1. KMnSb in P4/nmm: r²SCAN magnetic moment 0.00 μB/atom
2. CuSc2Se4 in Fd-3m: r2SCAN+rVV10 formation energy -1.41 eV/atom
3. PtF4 in C2/c, no spin: r2SCAN+rVV10 volume 13.9 Å³/atom [measured: PtF4 (Fdd2): volume = 12.71 Å³/atom (293 K, diffraction)]
4. Co2FeSe4 in C2/m: r²SCAN largest atomic moment 3.17 μB, magnetisation 0.00 T, size of the spin polarisation at Fermi level 0.0 %
5. β-yttrium(III) fluoride: r²SCAN density 5.06 g/cm³, energy above competing phases -1051 meV/atom, cohesive energy 6.18 eV/atom [measured: density = 5.07 g/cm³, cohesive energy = 6.14 eV per atom (heats of formation)]
6. NaMnPO4·3H2O in P3: r2SCAN+U+rVV10 magnetic moment 0.00 μB/atom
7. CoFe2O4 in P4122, transition: Curie: r2SCAN+U fit to orders mean-field Curie temperature by the fit to orders 956 K, Curie-Weiss temperature by the fit to orders -919 K, magnon bandwidth by the fit to orders 131 meV, spin-wave stiffness by the fit to orders 876 meV Å² [measured: CoFe2O4 (inverse spinel, Fd-3m): Curie-Weiss temperature = 812 K]
8. Na2Pd4As2Cl in R-3m: r²SCAN formation energy -0.73 eV/atom
9. Tl2InCrF6 in Fm-3m: r2SCAN+U formation energy -2.37 eV/atom
10. PdUO4 in P21/c, NSP calculation: r²SCAN shear modulus 41 GPa, Young's modulus 109 GPa
11. vanadium dioxide fluoride in Cmcm: r2SCAN+rVV10 formation energy -2.63 eV/atom
12. RbCrCl3 in Pm-3m: r2SCAN+rVV10 largest atomic moment 3.52 μB, magnetisation 0.39 T, size of the spin polarisation at Fermi level 100 %, lead of parallel spins over the best other order 59.2 meV per magnetic atom
13. Cs3NiF5 in P4/mmm: r2SCAN+U largest atomic moment 1.74 μB, magnetisation 0.00 T, lead of parallel spins over the best other order -36 meV per magnetic atom
14. BiThTe2 in P-3m1: r2SCAN+rVV10 volume 39.2 Å³/atom
15. MnCo in Pm-3m: GGA-PBE density 8.14 g/cm³, energy above competing phases 11 meV/atom, cohesive energy 4.47 eV/atom, states at Fermi level 0.85 per eV per atom
16. Ra in Im-3m: r²SCAN magnetic moment 0.00 μB/atom